First-principles data

Formula	Symmetry	System	Functional	Remark	Result	lab value
MnTlF6	R-3	on the lattice of TlCoF6	r2SCAN	doubtful: the run may have ended in a false, metastable or unconverged electronic or spin state	min. optical phonon freq. at Γ (imag. as negative) 87.91 cm^-1	-
MoB3	R-3m	+0.8% biaxial strain in the (0001) plane	PBEsol	-	min. optical phonon freq. at Γ (imag. as negative) 250.7 cm^-1	-
GaScRb2Br6	R-3	-	HSE06	-	min. optical phonon freq. at Γ (imag. as negative) 11.84 cm^-1	-
ZnPtHfMg	F-43m	-	HSE12s	-	min. optical phonon freq. at Γ (imag. as negative) 91.57 cm^-1	-
Al5P4Sb	R3m	on the lattice of Al5As4Sb	PET-MAD-S 1.6 (machine-learned potential)	-	min. optical phonon freq. at Γ (imag. as negative) 56.07 cm^-1	-
ordered Cd0.5Zn0.5GeBi2	I-4	-1.5% biaxial strain in the (001) plane	PBEsol	-	min. optical phonon freq. at Γ (imag. as negative) 16.62 cm^-1	-
HgTl2PbCl4	C2/m	-3% biaxial strain in the (100) plane, other dimensions held	PBEsol	-	min. optical phonon freq. at Γ (imag. as negative) 21.44 cm^-1; mean clamped-ion dielectric constant 5.962; directionally averaged long-wavelength refractive index 2.442	-
Sc3YC2S2	P3m1	-	SevenNet-0 (machine-learned potential)	-	min. optical phonon freq. at Γ (imag. as negative) 88.15 cm^-1	-
SnCdSSe	P-6m2	on the lattice of CdPbSSe	HSE06	-	min. optical phonon freq. at Γ (imag. as negative) -43.45 cm^-1	-
CuSi	Immm	-	GAM	-	min. optical phonon freq. at Γ (imag. as negative) 81.81 cm^-1	-
NbZr2C2N	P-3m1	-	PET-OMAD-S (machine-learned potential)	-	min. optical phonon freq. at Γ (imag. as negative) 144.3 cm^-1	-
In2SbBi	P-4m2	-	r2SCAN	-	min. optical phonon freq. at Γ (imag. as negative) 31.15 cm^-1; phonon thermal conductivity perpendicular to the c-axis at room temperature 6.713 W/mK	-
ordered K0.5Na0.5InBr2	P2/m	-	PBEsol	-	min. optical phonon freq. at Γ (imag. as negative) 27.44 cm^-1; mean clamped-ion dielectric constant 4.046; directionally averaged long-wavelength refractive index 2.011	-
In4NP2Sb	P-4m2	-	r2SCAN	-	min. optical phonon freq. at Γ (imag. as negative) 38.30 cm^-1	-
Ir2Na	Fd-3m	-	PET-MAD-S 1.6 (machine-learned potential)	-	min. optical phonon freq. at Γ (imag. as negative) -73.23 cm^-1	-
alpha-Bi2SeO5	Aem2	+0.8% uniaxial strain along [001]	MACE-MPA-0+D3(BJ) (machine-learned potential)	-	min. optical phonon freq. at Γ (imag. as negative) -39.17 cm^-1	-
Ca2SnO4	Pbam	-	r2SCAN	-	min. optical phonon freq. at Γ (imag. as negative) 107.2 cm^-1; mean clamped-ion dielectric constant 3.661; directionally averaged long-wavelength refractive index 1.913	-
Mg2GeO4	P-3m1	-	PBEsol	-	min. optical phonon freq. at Γ (imag. as negative) 121.5 cm^-1; mean clamped-ion dielectric constant 3.212; directionally averaged long-wavelength refractive index 1.792; refractive index difference ne − no 0.070	Mg2GeO4 (Fd-3m): refractive index 1.769 (powder, at 589 nm, grain immersion in white light)
CaLaZr2O6	R32	-	SevenNet-l3i5 (machine-learned potential)	-	min. optical phonon freq. at Γ (imag. as negative) -98.40 cm^-1	-
AlGa3P2As2	P3m1	at 4 GPa	PET-MAD-S 1.6 (machine-learned potential)	-	min. optical phonon freq. at Γ (imag. as negative) 56.46 cm^-1	-
InCuSc2	P4/mmm	at 1 GPa	HSE06	-	min. optical phonon freq. at Γ (imag. as negative) 111.0 cm^-1	-
ZnPt3V2	P4/mmm	-	r2SCAN	-	min. optical phonon freq. at Γ (imag. as negative) 65.66 cm^-1	-
Ti2Ge5C7	R3m	-	r2SCAN	-	min. optical phonon freq. at Γ (imag. as negative) 56.75 cm^-1; mean clamped-ion dielectric constant 10.02; directionally averaged long-wavelength refractive index 3.165	-
Cd2MgS3	Immm	+4.5% shear strain between [010] and [001]	PBEsol	-	min. optical phonon freq. at Γ (imag. as negative) 78.78 cm^-1; mean phonon thermal conductivity κph at a temperature of 300 K 2.666 W/mK; average lattice thermal conductivity of the isotopically pure crystal at room temperature 2.676 W/mK	-